DFT results

L21 Fe<sub>2</sub>VSn / r2SCAN+D3 / atomic volume: 13.5 Å³ per atom [measured: volume 13.23 Å³/atom (diffraction)]
CaZn2P2 (P-3m1) / optB86b-vdW / atomic volume: 18.9 Å³ per atom [measured: volume 19.31 Å³/atom (diffraction)]
Fe<sub>3</sub>P (#82) / BEEF-vdW / atomic volume: 11.4 Å³ per atom
CrS (C2/c) / AM05 / atomic volume: 12.7 Å³ per atom [measured: CrS (P63/mmc): volume 14.81 Å³/atom (diffraction)]
Ba(N3)2 (P21/m) / PBE+D3 / atomic volume: 16.3 Å³ per atom
BiPS<sub>4</sub> (#73) / vdW-DF3-opt2 / atomic volume: 23.5 Å³ per atom [measured: volume 24.13 Å³/atom (diffraction)]
CsIO<sub>3</sub> (#160) / PBE / atomic volume: 22.2 Å³ per atom [measured: volume 20.37 Å³/atom (296 K, diffraction)]
Ca<sub>3</sub>Al<sub>2</sub>Si<sub>3</sub>O<sub>12</sub> (#230) / LAK / atomic volume: 10.5 Å³ per atom [measured: volume 10.38 Å³/atom (156 K, diffraction)]